Simulation summary

r2SCAN gives Ga₂Se₂Te (I4₁md, No. 109) (ε_biax = +1% in the (100) plane, all other strains zero) (remark: doubtful) an electron effective mass of 0.42 m₀.

PBEsol predicts that Fe₃Mn₂PdNi₆ (Pmm2, No. 25) (remark: doubtful) has a mean density of states in a window of roughly ±0.4 eV centred on EF of 1.041 states/eV per atom, a spin polarisation near the Fermi level of -32.29 % and a maximum local spin moment of 2.930 μ_B.

CAM-B3LYP gives C10H10Br4N2Zn (P21/c) a calculated band gap of 5.71 eV.

LAK predicts that FeCo7 (Pmmm) has a calculated band gap of 0.00 eV.

HSE06 gives Dy₂CuGa (P4/mmm, No. 123) (-2.25% [001] uniaxial strain, lateral dimensions fixed) (remark: not the ground state) a mean density of states in a window of roughly ±0.2 eV centred on EF of 0.550 states/eV per atom, a spin polarisation near the Fermi level of 16.39 %, a maximum local spin moment of 5.123 μ_B, a strain-induced change in total energy of 3.811 meV atom⁻¹ and a σ_uniaxial (tensile > 0) of -2.581 GPa.

PBEsol gives NbNiGe (P4/nmm, No. 129) a heat of formation of -0.52 eV per atom.

PET-OMAD-S (machine-learned potential) gives CuIn₃Sb₂S₂ (P4̄m2, No. 115) an average volume per atom of 27.0 Å³ per atom.

PBEsol gives CeIr₃B (Pm3̄m, No. 221) (remark: doubtful: the average over energy may be far from the value at the Fermi level itself, and can even change the other way) a mean density of states in a window of roughly ±0.2 eV centred on EF of 1.689 states/eV per atom.

PBEsol predicts that Ru₇Al (Fm3̄m, No. 225) has a volumetric mass density of 11.34 g/cm^3, a mean NN distance of 2.669 Å, a unit-cell edge length a of 7.548 Å and an average Ru-site bond length (12 nearest neighbors) of 2.669 Å.

MACE-MPA-0 (machine-learned potential) gives BaLa₂SnO₆ (R3̄, No. 148) a polycrystalline shear modulus in the Voigt-Reuss-Hill approximation of 42.74 GPa, a Hill Young's modulus EH of 111.0 GPa, an elastic modulus C11 of 186.7 GPa, an elastic modulus C12 of 85.28 GPa, an elastic modulus C13 of 39.13 GPa and an elastic modulus C33 of 144.7 GPa.

HSE06 predicts that BN (P-6m2) (+2% uniaxial strain along [1-100]) has a calculated band gap of 5.56 eV. Measurements on unstrained BN (P-6m2) find an optical gap of 6.04 eV (deep-UV cryogenic micro-photoluminescence of the exciton).

PBEsol predicts that TaNbN₂ (Imm2, No. 44) ((001) in-plane biaxial strain of -3%) (remark: doubtful: the gap is so narrow that the bands may be crossed or inverted) has a calculated direct band gap of 0.971 eV.

evGW@r2SCAN predicts that KVBr₆ (F4̄3m, No. 216) has a strong-absorption onset (α = 10 μm⁻¹) of 3.422 eV, a reflectance at 589 nm of 15.57 %, a refractive index at 589 nm of 2.304, a 589 nm extinction coefficient of 0.000, a refractive index at 193 nm of 0.912 and a 193 nm extinction coefficient of 0.726.

PET-OMat-S (machine-learned potential) predicts that Ni₂Ru₇ (Immm, No. 71) has an average volume per atom of 13.2 Å³ per atom.

HSE06 predicts that Ca₃PSb (Pmmn, No. 59) has a heat of formation of -1.18 eV per atom.

PET-OMat-S (machine-learned potential) gives SmAgO₃ (Pm3̄m, No. 221) a bulk modulus B of 152 GPa.

SOGGA11 predicts that GeMoSe₃Te (Pm, No. 6) has a mean density of states in a window of roughly ±0.2 eV centred on EF of 0.467 states/eV per atom.

HSE12s gives Au2SbSe (R-3m) a calculated band gap of 0.00 eV.

HSE06+D3(BJ) gives C₆F₄Br₂ (P2₁/c, No. 14) (remark: doubtful: it includes the strain energy of another functional's geometry) a heat of formation of -0.60 eV per atom.

PBEsol+DMFT predicts that Mo2WIn3O12 (C2/m) (on the lattice of Mo2WAl3O12) has a calculated band gap of 0.00 eV.

vdW-DF2 predicts that Co₂RuNiCu₃ (Amm2, No. 38) has a mean density of states in a window of roughly ±0.4 eV centred on EF of 1.156 states/eV per atom, a spin polarisation near the Fermi level of -2.63 % and a maximum local spin moment of 1.213 μ_B.

r2SCAN gives SrAg₂Pb₂ (P4/nmm, No. 129) (at the lattice parameters of SrAg₂Sn₂) a mean NN distance of 2.910 Å and an average distance from the Pb site to its first coordination shell of 2.808 Å.

r2SCAN predicts that CsNaZnS₂ (C2/c, No. 15) (+3% [100] uniaxial strain, lateral dimensions fixed) has a hole effective mass (harmonic mean over directions) of 0.932 m₀, a strain-induced change in total energy of 2.559 meV atom⁻¹ and a σ_uniaxial (tensile > 0) of 1.113 GPa.

rev-vdW-DF2 predicts that MoO₃ (Cmcm, No. 63) ((100) in-plane biaxial strain of +1.6%) has an average volume per atom of 13.1 Å³ per atom. In experiments on unstrained MoO3 (Pnma), the volume is 12.69 Å³/atom (diffraction).

rVV10 predicts that C4H6N2Te2Ge (Pmmn) (remark: doubtful: it relaxed to a cell whose proportions differ from the given one's by over 8%) has a hole effective mass (harmonic mean over directions) of 1.517 m₀, a polycrystalline shear modulus in the Voigt-Reuss-Hill approximation of 3.52 GPa, a Hill Young's modulus EH of 9.35 GPa and a ν (Hill average) of 0.327.

HSE06+D3 gives AsF₃ (P6₃, No. 173) (under an applied pressure of 4 GPa) an average volume per atom of 14.0 Å³ per atom.

BEEF-vdW gives Zr2PdSi2 (P4/mbm) an average volume per atom of 17.2 Å³ per atom.

N12 predicts that CAsF5N2OS2 (P21/c) (remark: doubtful) has an electron effective mass of 7.66 m₀.

HSEsol predicts that Zr₃S₂Se₂Te₂ (P3̄m1, No. 164) (ε_biax = +2% in the (0001) plane, all other strains zero) has a calculated band gap of 0.33 eV.

r2SCAN gives SrB2O3F2 (P31m) a polycrystalline shear modulus in the Voigt-Reuss-Hill approximation of 71.68 GPa, a Hill Young's modulus EH of 172.6 GPa, an elastic modulus C11 of 274.7 GPa, an elastic modulus C12 of 69.75 GPa and an elastic modulus C13 of 32.72 GPa.

HSE06 gives Zn₅In₂S₈ (I4̄m2, No. 119) (+0.8% uniaxial strain parallel to [110]) an average transverse strain of -0.270 %.

r2SCAN+D3(BJ) predicts that HfPtS₄ (P1, No. 1) has a heat of formation of -1.12 eV per atom.